Calculated properties

InAl4Sb5 in I-4 by LDA => volume 29 Å³ per atom
monoclinic Ag$_{3}$SiF$_{7}$ in Cm, No. 8 by r²SCAN => calculated smallest direct gap 1.806 eV
rhombohedral TiAs$_{2}$S$_{6}$ in R3, No. 146, +1.5% biaxial strain parallel to (0001), zero out-of-plane strain by HSE06+D3 => calculated smallest direct gap 2.391 eV, energy relative to the unstrained cell 2.295 meV/atom, mean in-plane stress, positive in tension 1.297 GPa
4H-zinc sulphide, P = 5 GPa by r²SCAN => volume 18 Å³ per atom [measured: ZnS (4-layer polytype, P63mc) at ambient pressure: volume = 19.81 Å³/atom (diffraction)]
orthorhombic Li$_{3}$Cu$_{2}$ in Fmmm, No. 69 by vdW-DF-cx => calculated band gap 0.0 eV
orthorhombic CsSc$_{2}$F$_{7}$ in Cmmm, No. 65 by DD-RSH-CAM => calculated band gap 12.1 eV
cubic Hf$_{4}$O in Pm$\bar{3}$m, No. 221 by MACE-MPA-0 (machine-learned potential) => lowest optical phonon at the zone centre (negative if imaginary) 79.94 cm⁻¹
rhombohedral SnSi$_{3}$ in R$\bar{3}$m, No. 166, (0001) in-plane biaxial strain of +3% by HSE12s => calculated smallest direct gap 0.525 eV, energy relative to the unstrained cell 22.85 meV/atom, mean in-plane stress, positive in tension 4.964 GPa